Computed values

r2SCAN run on Ni₂TeSe₃ [P2₁, no. 4], spin-paired calculation finished: modulus of rigidity (G) = 36 GPa, elastic modulus (E) = 95 GPa
rev-vdW-DF2 run on HgAs₂ [C2/m, no. 12] finished: ρ_calc = 7.83 g/cc, density of states at the Fermi level = 0.20 per eV per atom
r2SCAN run on YTiCu₂In [P4₂/mnm, no. 136], spin-paired calculation finished: mean atomic volume = 18.1 Å^3/atom
the Bethe-Salpeter equation (on r2SCAN's bands, from HSE06's gap) run on RbPF₆ [R3̄, no. 148], gap: HSE06 finished: E_opt (lowest bright exciton, band gap from HSE06) = 8.56 eV
HSE06 run on TlC6F [P3m1] finished: calculated band gap = 0.21 eV
r2SCAN run on Ru₂Al₃ [P3̄m1, no. 164] finished: E_f = -0.49 eV per atom
r2SCAN run on Mn2VS3 [P63/mcm] finished: E_f = -1.15 eV per atom
HSE06 run on MgHfN₂ [I4₁/amd, no. 141] finished: net magnetic moment μ = 0.00 μB/atom
PBE run on Na₄EuSi₂Se₆ [C2, no. 5] finished: mean atomic volume = 25.9 Å^3/atom
r2SCAN run on LiMn₂AgN [P4/mmm, no. 123] finished: site magnetic moment (max.) = 3.32 μ_B, μ_0M_s = 0.00 T, spin polarization ratio at the Fermi energy (absolute value) = 0.0 %, FM stabilisation energy against the most favourable competing order = -156.9 meV per magnetic atom
HSE06+D3 run on NbO₂I [Pnma, no. 62] finished: calculated band gap = 1.73 eV
PBE run on CaMgSi [P4/nmm, no. 129] finished: mean atomic volume = 23.4 Å^3/atom [measured: CaMgSi (Pnma): volume 22.93 Å³/atom (296 K, diffraction)]
r2SCAN run on CsCl-type LiMg finished: ρ_calc = 1.28 g/cc, decomposition energy (negative if stable) = -11 meV/atom, cohesive energy = 1.70 eV per atom, density of states at the Fermi level = 0.39 per eV per atom
PBE run on BaYMn₂O₆ [Pmma, no. 51] finished: ρ_calc = 6.16 g/cc, decomposition energy (negative if stable) = 92 meV/atom, cohesive energy = 5.66 eV per atom, density of states at the Fermi level = 0.12 per eV per atom
r2SCAN run on Na₃Fe(PO₄)₂ [C2/m, no. 12] finished: mean atomic volume = 11.3 Å^3/atom
HSE06 run on Cs₂TlF₃ [P3̄m1, no. 164] finished: mean atomic volume = 26.1 Å^3/atom